Ti₂CSn MAX phase, under biaxial strain of +1.6% in the (0001) plane, other dimensions fixed
functional: DFT-PBEsol
mean distance to the nearest neighbour: 2.346 Å
shortest distance from Ti to its first shell of neighbours: 2.142 Å
longest distance from Ti to its first shell of neighbours: 2.142 Å

SrTl (Pm-3m)
functional: DFT-PBE
elastic constant C44: 21.72 GPa
Poisson's ratio (Hill average): 0.245
longitudinal speed of sound in a polycrystal: 2.566 km/s
transverse speed of sound in a polycrystal: 1.491 km/s
elastic Debye temperature: 150.7 K

KLiH₂S₂ (P4̄m2, No. 115), under 12 GPa
functional: PBE0
computed band gap: 3.69 eV

sodium niobium sulfide NaNbS₂ (P6₃/mmc, No. 194), -1.5% (0001) biaxial strain
functional: DFT-PBE
remark: without LO-TO splitting
highest zone-center phonon: 415 cm-1

barium lead zirconium oxide BaPbZr₂O₆ (Cmcm, No. 63)
functional: HSE06@PBE
computed smallest direct gap: 4.685 eV

copper vanadium oxide CuV₂O₆ (P1̄, No. 2)
functional: PBE+rVV10L
largest spin moment on one atom: 0.556 μB
lab value: ordered moment 0.72 μB (for Cu, assuming one of two possible magnetic structures, extrapolated to 0 K, by neutron diffraction, on a powder)

Cd₃SeTe₂ (Imm2, No. 44)
functional: DFT-PBEsol
lattice constant a: 4.487 Å
lattice constant b: 13.45 Å
lattice constant c: 6.321 Å
density: 5.844 g/cm³
mean distance to the nearest neighbour: 2.690 Å
shortest distance from Se to its first shell of neighbours: 2.634 Å

α-MnTe, ferromagnetic (0001) sheets with alternating magnetization
functional: DFT-PBE
magnetic moment: 0.00 μB/atom

magnesium zinc sulfide MgZn₅S₆ (Cm, No. 8), under 2 GPa
functional: DFT-PBE
longest distance from Mg to its first shell of neighbours: 2.428 Å
change in volume: -2.796 %

Li₂AuGa intermetallic (F4̄3m, No. 216)
functional: PW91
density of states within about 0.2 eV of the Fermi level: 0.304 states/eV per atom
mean Fermi velocity: 10.12 10⁵ m/s

aluminum oxide Al₂O₃ (R3̄, No. 148)
functional: CHGNet 0.3.0 (machine-learned potential)
shear modulus (Hill average): 97.37 GPa
Young's modulus (Hill average): 243.9 GPa
energy relative to the C2/m structure: 53.64 meV/atom
Poisson's ratio (Hill average): 0.253
longitudinal speed of sound in a polycrystal: 8.945 km/s
transverse speed of sound in a polycrystal: 5.145 km/s
lab value: Al2O3 (R-3c): shear modulus 150 GPa (cutting-tool ceramic), Poisson's ratio 0.21 (ceramic, sintered); Al2O3 (phase not stated): Young's modulus 386 GPa (ceramic, 99.9% alumina), longitudinal speed of sound 10822 m/s (ceramic), transverse speed of sound 6.16 km/s

Ruddlesden–Popper Sr₃Ti₂O₇, -2.4% axial strain along [110] at fixed cross-section
functional: optB88-vdW
hole mass (harmonic mean over directions): 1.426 m_e

sodium magnesium arsenide NaMgAs (P4/nmm, No. 129), +2.4% (001) biaxial strain
functional: PBE+D3(BJ)
lowest optical phonon at the zone centre (negative if imaginary): 94.87 cm⁻¹

hafnium titanium vanadium nitride HfTiVN₃ (P3̄m1, No. 164), 0% unlike-species pairs, P3̄m1 ordering
functional: DFT-PBEsol
volume: 9.7 Å³/atom

MoSSe, two-dimensional structure
functional: MS2
remark: doubtful
ionization potential: 5.44 eV

WC-type NbN, under 4 GPa
functional: DFT-PBEsol
volume: 10.5 Å³/atom
lab value: NbN (P-6m2) at ambient pressure: volume 10.44 Å³/atom (diffraction)

cubic perovskite KNiF₃, +1.5% (001) biaxial strain
functional: PBEsol+U
remark: not the ground state; without LO-TO splitting
highest zone-center phonon: 496 cm-1
lab value: unstrained KNiF3 (Pm-3m): highest zone-centre phonon 448 cm⁻¹ (at room temperature, by infrared reflectivity)

FePO₃ (R3m, No. 160), -1.5% (0001) biaxial strain
functional: DFT-PBEsol
lattice constant a: 5.352 Å
lattice constant c: 7.478 Å
density: 3.620 g/cm³
mean distance to the nearest neighbour: 1.701 Å
shortest distance from Fe to its first shell of neighbours: 1.887 Å
longest distance from Fe to its first shell of neighbours: 1.887 Å

potassium silver oxide KAgO (I4/mmm, No. 139), strained +1.5% in shear between [110] and [001]
functional: DFT-PBEsol
remark: doubtful
hole mass (harmonic mean over directions): 3.019 m_e

WTi3Si4 (Pmm2), -1.5% uniaxial strain along [001], other dimensions held
functional: PET-MAD-S 1.6 (machine-learned potential)
energy relative to the unstrained cell: 1.986 meV/atom
uniaxial stress, positive in tension: -2.725 GPa

barium scandium cobalt oxide Ba₄Sc₂Co₂O₉ (Fmmm, No. 69)
functional: PBE+U
magnetic moment: 0.00 μB/atom

indium gallium aluminum arsenide In₃Ga₄AlAs₈ (Pm, No. 6), +1% (001) biaxial strain
functional: DFT-PBE
energy relative to the unstrained cell: 1.679 meV/atom
mean in-plane stress, positive in tension: 1.109 GPa

potassium rubidium sulfide K₅RbS₆ (Amm2, No. 38), -4.5% (100) biaxial strain
functional: DFT-PBE
static dielectric constant: 5.6

PbTi2SnS6 (P4/mmm)
functional: DFT-PBE
formation energy: -0.71 eV/atom